Computed values

At the DFT (LDA) level, TaF4 [I4/mmm] shows a volume per atom of 11.8 A^3/atom.
At the EAM (force field) level, Ti2Co3NiAl10 [Amm2] (+1.6% uniaxial strain parallel to [010]) shows a volume per atom of 15.5 A^3/atom.
Experimentally, CdTe (F-43m) has a volume of 34.01 Å³/atom (diffraction). At the DFT-PBEsol level, cinnabar CdTe [P3121] shows a volume per atom of 30.0 A^3/atom.
According to r²SCAN+rVV10, PbSiC2 [Pmm2] has a volume per atom of 15.7 A^3/atom.
At the DFT-r2SCAN level, Pb2HgSSe2 [I4mm] shows a volume per atom of 26.8 A^3/atom.
At the DFT-r2SCAN level, Pd8Mn [I4/mmm] shows a volume per atom of 14.9 A^3/atom.
According to MACE-MPA-0 (machine-learned potential), Ni5AgIn9 [P31m] (-1% (0001) biaxial strain) has a volume per atom of 18.8 A^3/atom.
At the DFT-PBEsol level, K2CdSnI6 [R3] (+2% biaxial strain in the (0001) plane) shows a volume per atom of 41.5 A^3/atom.